Simulation summary

[PET-MAD-S 1.6 (machine-learned potential)] LuAgZnP2 (space group P3m1, trigonal): volume = 19 Å³/atom
[DFT-LDA] ordered Ba0.5Ca0.5FCl (space group P4mm, tetragonal), [001] axis strained uniaxially by +0.8%: computed band gap = 4.7 eV
[GGA-PBE] Sn2GeC (space group P3m1, trigonal): density of states within about 0.2 eV of the Fermi level = 0.209 states/eV per atom
[r²SCAN] ordered Rb0.5Li3.5CoO3 (space group C2/m, monoclinic): largest spin moment on one atom = 2.510 μB
[PET-OMat-S (machine-learned potential)] Sn3Si7 (space group R3m), -2.4% biaxial strain in the (0001) plane (remark: without LO-TO splitting): highest zone-center phonon frequency = 470 cm-1
[GGA-PBEsol] rutile tin dioxide, [100] axis strained uniaxially by -1.5%: lattice constant c = 3.212 Å, density = 6.911 g/cm³, mean distance to the nearest neighbour = 2.058 Å, shortest distance from O to its first shell of neighbours = 2.058 Å, longest distance from O to its first shell of neighbours = 2.067 Å, mean transverse strain = 0.570 %; vs experiment: unstrained SnO2 (rutile, P42/mnm): a = 4.74, c = 3.19 Å; unstrained SnO2 (tetragonal, P42/mnm): density 6.9 g/cm³
[GFN1-xTB (tight binding)] anatase (titanium dioxide), at 6 gigapascals: volume = 10 Å³/atom; vs experiment: TiO2 (I41/amd) at ambient pressure: volume 12.01 Å³/atom (diffraction)
[PET-OMAD-S (machine-learned potential)] SnSi5C6 (space group Cm, monoclinic): volume = 11 Å³/atom